First-principles data

ZnSnSb₂ in I-42d, #122, uniaxial strain ε = -1.5% along [100] | r2SCAN | c-axis lattice parameter 12.73 Å | density ρ 5.655 g cm⁻³ | average nearest-neighbor distance 2.688 Å | shortest Sn nearest-neighbour distance 2.830 Å | longest center-to-vertex distance in the Sn coordination polyhedron 2.832 Å | avg. transverse strain εT 0.506 %; vs observed: unstrained ZnSnSb2 (chalcopyrite, I-42d): a = 6.273, c = 12.546 Å (298 K), density = 5.752 g/cm³ (X-ray)
Pd₂Ge₃ in P6₃/mmc, #194 | PBEsol (remark: doubtful) | c-axis lattice parameter 12.48 Å
MnC₁₈N₅H₁₆O₄ in P-1, #2, uniaxial strain ε = +4.5% along [001] | r2SCAN+rVV10 | c-axis lattice parameter 12.28 Å | density ρ 1.644 g cm⁻³ | average nearest-neighbor distance 1.176 Å | shortest O nearest-neighbour distance 1.310 Å | longest center-to-vertex distance in the O coordination polyhedron 1.462 Å
LiF2H in R-3m, +4.5% biaxial strain in the (11-20) plane | PBEsol | c-axis lattice parameter 13.75 Å | density ρ 2.117 g cm⁻³ | average nearest-neighbor distance 1.380 Å | shortest F nearest-neighbour distance 1.158 Å | longest center-to-vertex distance in the F coordination polyhedron 1.158 Å | εzz (z normal to the (11-20) plane) -2.526 %; vs observed: unstrained LiF2H (CsCl2I type, R-3m): a = 3.003, c = 13.186 Å; unstrained LiF2H (R-3m): density = 2.22 g/cm³
Sc₄BSb₂ in I4/mmm, #139, -2% isotropic strain within the (100) plane | r2SCAN | c-axis lattice parameter 14.54 Å | density ρ 4.840 g cm⁻³ | average nearest-neighbor distance 2.451 Å | shortest B nearest-neighbour distance 2.233 Å | longest center-to-vertex distance in the B coordination polyhedron 2.314 Å | εzz (z normal to the (100) plane) 0.630 %
alpha-V2O5 in Pmmn | r2SCAN+D3(BJ) (remark: doubtful) | c-axis lattice parameter 4.272 Å; vs observed: c = 4.33 Å (12 K, X-ray powder diffraction, on the paper's own axes)
Co₃Cu₅ in P4/mmm, #123 | PBEsol (remark: doubtful) | c-axis lattice parameter 14.72 Å
NbMo₃Se₂Te₆ in P3m1, #156 | r2SCAN+rVV10 (remark: doubtful: two programs disagree under rev-vdW-DF2) | c-axis lattice parameter 27.70 Å